Cd2STe [P-4m2, no. 115] by PET-OMat-S (machine-learned potential) -> Voigt–Reuss–Hill shear modulus 14.95 GPa, Young's modulus E in the Hill approximation 40.18 GPa, elastic stiffness c11 69.34 GPa, elastic stiffness c12 23.93 GPa, elastic stiffness c13 36.12 GPa, elastic stiffness c33 54.57 GPa
Hf4Se3S5 [P3m1] by rev-vdW-DF2 (remark: doubtful: it includes the strain energy of another functional's geometry) -> total energy with respect to the Cm configuration with 58% unlike-atom pairs -1.345 meV/atom
YAlAs2 [P4/mmm, no. 123], constrained to the ScAlAs2 lattice by DFT (LDA) (remark: doubtful) -> average DOS within approximately ±0.2 eV of the Fermi level 0.196 states/eV per atom
Ga8Se7S [Pm, no. 6] by DFT (LDA) -> enthalpy of formation -0.59 eV/atom
Ba2LaNbO6 [C2/m, no. 12], ε_biax = -1.2% in the (001) plane by PW91 -> effective mass of electrons 0.80 mₑ
wurtzite aluminum monophosphide [P6_3mc, no. 186] by DFT (LDA) -> atomic volume 20.1 Å³/atom
SnSi2C3 [Imm2] by DFT-r2SCAN -> effective mass of electrons 0.29 mₑ
LiPd [P-6m2] by DFT-r2SCAN -> atomic volume 13.8 Å³/atom [experimental value: volume = 13.70 Å³/atom (diffraction)]
hexagonal trilithium phosphide [P6_3/mmc, no. 194], ε_biax = +2% in the (0001) plane by revPBE+D3(BJ) -> calculated direct band gap 2.156 eV
LiPdGa2 [Fm-3m, no. 225], ε_biax = +2.4% in the (001) plane by DFT-PBE (remark: without LO-TO splitting) -> highest optical phonon frequency at Γ 340 cm⁻¹
In2Se2HI [Pmm2], on the lattice of Y2Se2HI by PBE+D3(BJ) -> average nearest-neighbor distance 2.518 angstrom, mean first-shell distance ⟨R⟩ for the In site 2.215 angstrom
half-Heusler ScPdSb [F-43m, no. 216] by DFT-PBE -> lowest ω_opt(Γ) (< 0 if imaginary) 162.9 cm⁻¹